DFT results

Crystal; Symmetry; Case; Theory; Remark; Result; observed
MgZn2O3; P3m1, trigonal; under 4 GPa pressure; PET-MAD-S 1.6 (machine-learned potential); -; volume per atom 11 Å³/atom; -
Ge5Si11; Pm, monoclinic; ε_biax = +0.5% in the (001) plane; GLLB-SC; -; hole effective mass mh* harmonically averaged over directions 0.184 m_0; -
tetragonal perovskite BaTiO3; -; ε_biax = -2.4% in the (001) plane; DFT (PBE); -; static k value 67; unstrained BaTiO3 (P4mm): static permittivity 1200 (298 K)
B4 MgO; -; ε_biax = +1% in the (10-10) plane; rigid-ion Morse (force field); -; volume per atom 12 Å³/atom; unstrained MgO (Fm-3m): volume 9.34 Å³/atom (296 K, diffraction)
Ta4CN; P312, trigonal; ε_biax = +1.6% in the (11-20) plane; DFT (PBEsol); -; ε⊥ (normal to the (11-20) plane) -1.355 %; -
VFeBr6; -; freestanding sheet, ε_biax = +1.6% in plane; SevenNet-l3i5 (machine-learned potential); not the ground state; "strain energy 2.124 meV per atom; mean in-plane 2D stress (positive = tensile) 0.456 N/m"; -
Si3C; R3m, rhombohedral; under 5 GPa pressure; DFT (PBE); -; volume per atom 14 Å³/atom; -
anatase-type SnO2; -; ε_biax = +1.2% in the (001) plane; DFT (PBEsol); -; volume per atom 14 Å³/atom; unstrained SnO2 (P42/mnm): volume 11.92 Å³/atom (diffraction)
3R-CuInO2; -; -; HSEsol; -; theoretical bandgap energy 1.5 eV; -
TiSiC2; R3m, rhombohedral; ε_biax = +1% in the (0001) plane; PET-MAD-S 1.6+D3(BJ) (machine-learned potential); -; volume per atom 12 Å³/atom; -
hcp Cd; -; -; DFT (PBE); -; "product of resistivity and electron mean free path in the ab plane 11.06 10⁻¹⁶ Ω m²; c-axis resistivity scaling figure of merit (ρ0λ) 10.16 10⁻¹⁶ Ω m²"; -
Cu7Zn; P2/m; +0.8% biaxial strain in the (001) plane; DFT (PBE); -; "distance from Cu to its farthest first-shell neighbor 2.623 angstrom; ε⊥ (normal to the (001) plane) -0.560 %"; -